First-principles data

| Formula | Symmetry | System | measured | Method | Atomic volume [Å^3/atom] |
|---|---|---|---|---|---|
| 2H-CSi | - | - | volume = 10.34 Å³/atom (diffraction) | GGA-PBEsol | 10 |
| Pd8TiV | P4/m | - | - | GGA-PBEsol | 14 |
| BaO3Te | P21/m | - | volume = 18.76 Å³/atom (diffraction) | GGA-PBEsol | 18 |
| CdI4LiNa | P2/m | - | - | MACE-MPA-0 (machine-learned potential) | 35 |
| chalcopyrite AlCuSe2 | - | - | volume = 21.54 Å³/atom (diffraction) | TM | 21 |
| ordered Ba0.5Sr0.5Al1.5Ga0.5O4 | P3 | - | - | r²SCAN | 14 |
| SrGaN | P4/nmm | -2% uniaxial strain along [100] | - | r²SCAN | 18 |
| KSe8 | I-4m2 | - | - | GGA-PBEsol | 34 |
| CdMg6O7 | R-3m | - | - | PET-MAD-S 1.6 (machine-learned potential) | 10 |
| MoReS3Te | P3m1 | 3 GPa | - | rVV10 | 19 |
| In5Sb3Te3 | Pmm2 | - | - | r²SCAN | 37 |
| B1 AlN | - | -0.5% biaxial strain parallel to (001) | unstrained AlN (P63mc): volume = 10.43 Å³/atom (diffraction) | r²SCAN | 8 |